Simulation summary

Compound; Space group; System; Functional; Remark; Result; measured
F5InSn; Immm, orthorhombic; -0.75% biaxial strain in the (001) plane; r2SCAN+SOC; -; "energy relative to the unstrained cell 0.763 meV/atom; mean in-plane stress, positive in tension -0.811 GPa"; -
tetragonal BaO2; I4/mmm; -3% uniaxial strain along [100]; HSE06; -; calculated band gap 3.88 eV; -
O3TiV; R3c, rhombohedral; -; optB88-vdW; "not the ground state; doubtful: it includes the strain energy of another functional's geometry"; energy of mixing from V2O3 and Ti2O3 in the R-3c structure -19.42 meV/atom; -
S2Se4Ti2Zr; C2/m, monoclinic; -; r2SCAN+rVV10; -; "density 4.668 g/cm³; mean distance to the nearest neighbour 2.509 Å; lattice constant a 13.66 Å; lattice constant b 3.590 Å; lattice constant c 8.589 Å; β of the conventional cell 106.8 °"; -
NbMoNi4Si6; Pm; -; PBEsol; doubtful: it relaxed to a cell whose proportions differ from the given one's by over 8%; "density of states within about 0.4 eV of the Fermi level 0.402 states/eV per atom; shear modulus (Hill average) 81.03 GPa; Young's modulus (Hill average) 211.2 GPa; highest zone-centre vibration of the computed cell 393.6 cm⁻¹; energy of mixing from MoNi2Si3 and NbNi2Si3 in the R3m structure -3.520 meV/atom; Poisson's ratio (Hill average) 0.303"; -
ordered Hf0.25Zr0.75VGe; I4mm, tetragonal; -; PET-OMat-S (machine-learned potential); -; bulk modulus 147 GPa; -
Y6Cd2AlIn3; I4mm; -; PBEsol; -; formation energy -0.48 eV/atom; -
Hf2InW; P4/mmm, tetragonal; -; PET-OMat-S (machine-learned potential); -; volume 20.3 Å³/atom; -
AgMgO6Se2; C2/m, monoclinic; +2.4% uniaxial strain along [100]; r²SCAN; -; "density of states within about 0.2 eV of the Fermi level 0.236 states/eV per atom; energy relative to the unstrained cell 0.745 meV/atom; uniaxial stress, positive in tension 0.698 GPa"; -
In2Ni2Sb; P-3m1, trigonal; on the lattice of Au2In2Sb; HSE06; without LO-TO splitting; highest zone-center phonon 195 cm-1; -
BiBrS; P21/m, monoclinic; +1.6% biaxial strain in the (100) plane, other dimensions held; GW (G0W0 from PBE); -; calculated band gap 2.27 eV; unstrained BiBrS (Pnma): band gap = 1.95 eV (experimental value quoted from Springer Materials)
Cd5HgS3Se3; P3m1, trigonal; -; BEEF-vdW; -; electron effective mass 0.05 m_e; -
GaO4Ta; Pnc2, orthorhombic; -; HSE06+BSE; -; "binding energy of the lowest direct exciton 0.550 eV; refractive index at 589 nm with excitons 2.291"; -
RbIrSe2; R-3m; -; HLE17; -; calculated smallest direct gap 1.530 eV; -
HfTa2N; P4/nmm; -; HSE06; -; calculated band gap 0.00 eV; -
Au3Cs3P2; R-3m, rhombohedral; +0.75% uniaxial strain along [11-20]; PBEsol; -; volume 31.0 Å³/atom; -
Ba3GeS3O2; Cmm2; -; r2SCAN+D3(BJ); doubtful; hole mass (harmonic mean over directions) 0.728 m_e; -
In3BN2P2; P-4m2; -; r²SCAN; -; elastic Debye temperature 406.4 K; -
hexagonal close-packed Lu; -; +3% biaxial strain in the (11-20) plane; r²SCAN; -; volume 30.3 Å³/atom; unstrained Lu (P63/mmc): volume = 29.69 Å³/atom (diffraction)
Br2ClTl3; P-3m1, trigonal; -; PBEsol; -; "shear modulus (Hill average) 7.34 GPa; Young's modulus (Hill average) 19.80 GPa; elastic constant C11 31.63 GPa; elastic constant C12 13.91 GPa; elastic constant C13 19.64 GPa"; -
CoNbP; P-62m, hexagonal; -; PBEsol+DMFT; -; "largest lasting moment of a d shell in the paramagnet 0.132 μB; largest instantaneous moment of a d shell 1.725 μB; mass enhancement of the quasiparticles 1.236"; -
TiNiCo5; P4/mmm; on the lattice of TiNiPt5; AM05; doubtful; magnetic moment 1.15 μB/atom; -
FeB-type HfSi; -; -; r²SCAN; without LO-TO splitting; highest zone-center phonon 409 cm-1; -
Pt2Se4Te2Ti; P-3m1, trigonal; -; optB88-vdW; doubtful: it includes the strain energy of another functional's geometry; formation energy -0.59 eV/atom; -